First-principles data

crystal, symmetry, system, functional, remark, result, experiment
ScIn3O6, #146, -3% uniaxial deformation along [0001], DFT (PBEsol), -, average transverse strain 0.803 %, -
Hf2Ta5N7, #12, -, DFT (PBE), -, density of states N(E) averaged over approximately EF ± 0.4 eV 0.355 states/eV per atom, -
Ca2VN3, #15, +1.5% (001) biaxial strain, hybrid DFT (HSE06), -, theoretical bandgap 2.7 eV, -
zinc-blende GaP, #216, -, r2SCAN+D3(BJ), -, V/N 20 A^3/atom, volume = 20.24 Å³/atom (diffraction)
GeSb2S4, -, ultrathin sheet, DFT (PBEsol), doubtful, ionization energy 5.0 eV, -
L12 FeNi3, #221, -, DFT (PBE), -, density of states N(E) averaged over approximately EF ± 0.2 eV 0.736 states/eV per atom; spin polarisation near the Fermi level -57.93 %; largest local spin magnetic moment μ_spin 2.867 μB, "ordered moment = 2.97 μB (Cu3Au type, for Fe, ordered, neutron diffraction)"
FeSi-type RuSi, #198, -, HSE06@PBE, "doubtful: the step to a band edge, which was taken from another method's bands, may not hold here", theoretical lowest direct band-gap energy E_dir 0.401 eV, band gap = 0.31 eV (activated resistivity)
Li3TaSe2Te2, #216, -, MACE-MPA-0 (machine-learned potential), -, bulk elastic modulus 15 GPa, -
TiNbCN, P4/mmm, -, MACE-MPA-0 (machine-learned potential), -, C44 138.4 GPa; Poisson's ratio (Voigt–Reuss–Hill average) 0.268; vL (polycrystal) 8.906 km/s; transverse sound velocity vt of the polycrystalline aggregate 5.017 km/s; θD from elastic constants 760.1 K, "TiNbCN (alloy, Fm-3m): Poisson's ratio = 0.22 (sound velocity)"
Sr2HfGeO6, Fm-3m, -, DFT (PBEsol), -, shear modulus (VRH average) 109.0 GPa; Hill-averaged Young's modulus 273.0 GPa; C11 334.5 GPa; C12 107.5 GPa; C44 106.2 GPa, -
PdAu2In3, #156, -, DFT (PBEsol), -, theoretical bandgap 0.0 eV, -
Na2PdI6, Fm-3m, -, DFT (PBE), -, theoretical bandgap 0.0 eV, -